Crystal, Space group, System, Theory, Remark, Result, measured
LiCaTiH6, F-43m, -, r2SCAN, -, largest atomic spin magnetic moment 0.734 Bohr magnetons, -
MnLiPO4, Pnma, -, PBE, not the ground state, largest atomic spin magnetic moment 4.580 Bohr magnetons, ordered moment 4.29 μB (for Mn)
hexagonal perovskite NiRbCl3, -, "biaxial ε_∥ = -0.75%, (0001) plane", B3LYP, -, largest atomic spin magnetic moment 1.634 Bohr magnetons, "unstrained NiRbCl3 (P63/mmc): ordered moment 1.3 μB (for Ni, extrapolated to 0 K, neutron diffraction)"
Hg2MnS3, I-4m2, "(100) plane strained biaxially by +1.5%, remaining dimensions unchanged", PBEsol, -, largest atomic spin magnetic moment 3.859 Bohr magnetons; energy difference ΔE with respect to the unstrained lattice 4.270 meV/atom; average in-plane stress (tensile positive) 1.903 GPa, -
NiWO4, P2/c, "-3% biaxial strain in the (100) plane, other dimensions held", PBEsol, -, largest atomic spin magnetic moment 1.466 Bohr magnetons; average in-plane stress (tensile positive) -15.06 GPa, "NiWO4 (P2/c): ordered moment 2.25 μB (for Ni, by neutron diffraction, on a single crystal)"
MnTiSr2O6, P4/mmm, P = 12 GPa, HSE06, not the ground state, largest atomic spin magnetic moment 2.722 Bohr magnetons, -
EuIr3Pb6, Cmcm, -, PBE+U, -, largest atomic spin magnetic moment 6.770 Bohr magnetons, -
K2AgNiF6, Fm-3m, -, r2SCAN, -, largest atomic spin magnetic moment 1.500 Bohr magnetons, -
Ni6Sr2BaO12, P-6, -, r2SCAN, -, largest atomic spin magnetic moment 1.210 Bohr magnetons, -
CrO, P42/mmc, "biaxial ε_∥ = +1.6%, (001) plane", r2SCAN, -, largest atomic spin magnetic moment 3.414 Bohr magnetons; energy difference ΔE with respect to the unstrained lattice 3.012 meV/atom; average in-plane stress (tensile positive) 2.835 GPa, -
half-Heusler FeVSb, -, using the NbFeSb cell parameters, PBEsol, -, largest atomic spin magnetic moment 0.000 Bohr magnetons; Poisson's ratio (Hill) 0.328; isotropic aggregate V_P 4.902 km/s; polycrystalline shear wave velocity 2.481 km/s; elastic Debye temperature θ_D 321.9 K, -
MnGa2Si, Fm-3m, using the Ni2MnSi cell parameters, PBEsol, -, largest atomic spin magnetic moment 0.281 Bohr magnetons, -
MnC2N2S2, -, nanosheet, LDA, -, largest atomic spin magnetic moment 1.001 Bohr magnetons, -
Li2MnF4, Cmmm, -, PBE+U, -, largest atomic spin magnetic moment 4.567 Bohr magnetons; direction-averaged hole mass m_h (harmonic mean) 4.059 m₀, -
Fe4MgAs10, R3m, -, PBE, -, largest atomic spin magnetic moment 2.390 Bohr magnetons, -
SnNiBr4, -, sheet, WC, -, largest atomic spin magnetic moment 1.397 Bohr magnetons, -
perovskite RbMnF3, Pm-3m, -, WC, -, largest atomic spin magnetic moment 4.373 Bohr magnetons, -
NiFe3O4, Pmmm, "biaxial ε_∥ = +1%, (001) plane", LDA, -, largest atomic spin magnetic moment 3.641 Bohr magnetons, -
Gd2O2Se, I4/mmm, -, WC, -, largest atomic spin magnetic moment 6.879 Bohr magnetons, -
NiCu2, Fm-3m, on the lattice of NiPt2, PBEsol, -, largest atomic spin magnetic moment 0.000 Bohr magnetons, -
Co4Nb5P4, I4/m, -, PBE, -, largest atomic spin magnetic moment 0.000 Bohr magnetons, -
IrRuLi4O6, C2, "(010) plane strained biaxially by +2.4%, remaining dimensions unchanged", TPSS, -, largest atomic spin magnetic moment 0.680 Bohr magnetons, -
CrYO3, Pnma, "biaxial ε_∥ = +2%, (100) plane", PBE+U, not the ground state, largest atomic spin magnetic moment 2.808 Bohr magnetons, "CrYO3 (Pnma): ordered moment 2.45 μB (for Cr, at 12 K, by neutron diffraction, on a powder)"
VSe, Cmcm, P = 4 GPa, LDA, -, largest atomic spin magnetic moment 2.373 Bohr magnetons, -